Simulation summary

r2SCAN run on Mg1 S1 Se1 Te2 Zn3 (space group #25) finished: volume = 26 Å³/atom
PBEsol run on Mo1 Si1 V1 (space group #46) finished: volume = 14 Å³/atom
PBEsol run on Be1 Mg1 Sb4 Sn2 (space group #121) finished: volume = 31 Å³/atom
SevenNet-l3i5 (machine-learned potential) run on Al2 Cu1 Mo1 (space group #123) finished: volume = 14 Å³/atom
revTPSS run on Ru2 Si3 (space group #164) finished: volume = 14 Å³/atom; vs lab value: Ru2 Si3 (P-4c2): volume = 13.47 Å³/atom (diffraction)
CAM-B3LYP run on TiOsAl2 (space group F-43m) finished: volume = 14 Å³/atom
MACE-MPA-0 (machine-learned potential) run on La2W4SiGe3C2 (space group I4mm) finished: volume = 17 Å³/atom
r2SCAN run on O2 Sc3 Se1 (space group #71) finished: volume = 14 Å³/atom